We ran HSE06 hybrid DFT on the (11-20) facet of ordered Zn0.5Hg0.5Se0.5Te0.5 [R3m] (8.8 Å slab) and found that its calculated direct gap E_g,dir is 1.756 eV.
When BiNbLi2O6 [R-3] is calculated with HSE06@PBE, the calculated direct gap E_g,dir is 3.231 eV.
We ran DFT (PBEsol) on ZnCd2S2Se [I-4m2] and found that its calculated direct gap E_g,dir is 0.917 eV.
Measurements on bulk TaLiO3 (R3c) find a smallest direct gap of 4.9 eV (298 K). When the (11-20) facet of ferroelectric TaLiO3 [R3c] (10.3 Å slab) is calculated with DFT (PBEsol), the calculated direct gap E_g,dir is 3.421 eV.
When SiO2 (P42/mnm) is measured, the optical gap is 8.75 eV (single crystal, 290 K, optical absorption threshold). We ran DFT-LDA on rutile-type SiO2 and found that its calculated direct gap E_g,dir is 5.366 eV.
As measured, AlN (F-43m) has a smallest direct gap of 5.93 eV (film, spectroscopic ellipsometry). When the (110) facet of rock-salt AlN (22.9 Å slab) is calculated with PBE0@PBE, the calculated direct gap E_g,dir is 3.198 eV.
When the (10-10) surface of InAlS3 [P63/mmc] (10.2 Å film) is calculated with HSE06@PBE, the calculated direct gap E_g,dir is 2.010 eV.
Experimentally, bulk Al2S3 (α, P61) has a band gap of 4.1 eV (300 K). When the (10-10) facet of Al2S3 [R-3c] (3.5 Å slab) is calculated with HSE06 hybrid DFT, the calculated direct gap E_g,dir is 4.081 eV.
We ran DFT (PBEsol) on the (11-20) facet of InBP2 [R3m] (7.3 Å slab) and found that its calculated direct gap E_g,dir is 0.750 eV.
Experimentally, bulk HfO2 (phase not stated) has a smallest direct gap of 5.9 eV. We ran RPBE on the (100) facet of HfO2 [P4_2/nmc] (5.3 Å slab) and found that its calculated direct gap E_g,dir is 2.531 eV.
We ran HSE06@PBE on the (100) surface of In2AlP3 [Imm2] (8.1 Å film) and found that its calculated direct gap E_g,dir is 2.316 eV.
We ran rSCAN on the (11-20) facet of AlGaNP [P3m1] (7.1 Å slab) and found that its calculated direct gap E_g,dir is 1.352 eV.
When a sheet of MoSSe [P3m1] (2 layers) is calculated with HSE06 hybrid DFT, the calculated direct gap E_g,dir is 2.213 eV.
When a slab cut parallel to the (11-20) plane of Cd2PCl (film thickness ~9 Å, plane indexed on the ordered lattice) is calculated with HSE06@PBE, the calculated direct gap E_g,dir is 1.670 eV.
When a slab cut parallel to the (10-10) plane of GaP (about 10 Å thick, with arsenic in place of the outermost phosphorus) is calculated with AM05, the calculated direct gap E_g,dir is 1.223 eV.
Experimentally, bulk Ta2O5 (Amm2) has a band gap of 4.0 eV (powder, diffuse reflectance). We ran LAK on the (010) facet of Ta2O5 [Cmmm] (13.0 Å slab) and found that its calculated direct gap E_g,dir is 2.644 eV.
When ordered Cs0.5K0.5Br [P-3m1] is calculated with HSE06@PBE, the calculated direct gap E_g,dir is 5.511 eV.
We ran HSE06 hybrid DFT on a two-dimensional crystal of MoAsF [R3m] (1 layer thick) and found that its calculated direct gap E_g,dir is 2.220 eV.
When BiSbSe2Te (tetradymite solid solution, R-3m) is measured, the band gap is 0.3 eV (77 K, scanning tunneling spectroscopy). When BiSbSe2Te [C2/m] is calculated with PBEsol+D3, the calculated direct gap E_g,dir is 0.218 eV.
We ran HSEsol on ordered In0.5Ga0.5S [P-3m1] and found that its calculated direct gap E_g,dir is 1.822 eV.
We ran HSE06@PBE on the (100) facet of Zn3O2S [Imm2] (5.2 Å slab) and found that its calculated direct gap E_g,dir is 3.413 eV.
When the (11-20) surface of BaAgAs [P63/mmc] (4.6 Å film) is calculated with HSE06+D3(BJ), the calculated direct gap E_g,dir is 1.332 eV.
Experiment gives HfSe2 (P-3m1) a smallest direct gap of 2.02 eV (1T, reflectivity). We ran DFT-LDA on CdI2-type HfSe2 and found that its calculated direct gap E_g,dir is 1.306 eV.
In the lab, bulk ZrTiO4 (alloy, Pbcn) shows a band gap of 3.65 eV (diffuse reflectance at room temperature). We ran DFT (PBE) on the (100) surface of ZrTiO4 [C2/m] (5.2 Å film) and found that its calculated direct gap E_g,dir is 3.050 eV.